Within r²SCAN, ScNi4Ge2 (P42/mnm) is found to have a magnetization M of 0.00 μ_B/atom.

iron(II) nitrate (C2/c) was studied in r²SCAN+U+rVV10, where its mass density equals 2.90 g/cm3 and its formation energy ΔEcp relative to the most competing phases equals 53 meV per atom.

Within r²SCAN+rVV10, Li12InAl3Sb8 (P-4) is found to have a magnetization M of 0.00 μ_B/atom.

TaVO₅ (P4/n) was studied in r²SCAN+U+rVV10, where its bulk elastic modulus equals 61 GPa.

Ga₄GeSb₂Se (I-42m) was studied in r²SCAN+rVV10, where its cell volume per atom equals 26.0 Å^3/atom.

Within r²SCAN+rVV10, MgGeO3 (R3c) is found to have a cell volume per atom of 9.4 Å^3/atom. Experimentally, MgGeO3 (C2/c) has a volume of 10.88 Å³/atom (293 K, diffraction).

MgHgGeSiAsP₃ (P1) was studied in r²SCAN+rVV10, where its magnetization M equals 0.00 μ_B/atom.

The (011) surface of Co₃Ge₂As (Pnma) (slab: large) was studied in r²SCAN, where its r²SCAN adsorption energy of H equals -0.11 eV.